First-principles data

PBEsol predicts that monoclinic MnCu$_{3}$Fe$_{6}$Al$_{6}$ intermetallic [C2, No. 5] (ε$_{biax}$ = +0.5% in the (010) plane) has a mean atomic volume of 11.6 Å³/atom.
r2SCAN+rVV10 gives C14H14N4O4 [P-1] (+3% biaxial strain in the (001) plane) a mean atomic volume of 9.2 Å³/atom. Measurements on unstrained C14H14N4O4 (P-1) find a volume of 9.93 Å³/atom (298 K, diffraction).
PBEsol predicts that In4Al3N2As5 [R3m] has a mean atomic volume of 21.9 Å³/atom.
r2SCAN gives tetragonal titanium manganese cadmium carbide (Ti$_{2}$MnCdC) [P4/mmm, No. 123] (remark: doubtful: a missing or small moment may come from starting with too little spin, or none) a mean atomic volume of 13.7 Å³/atom.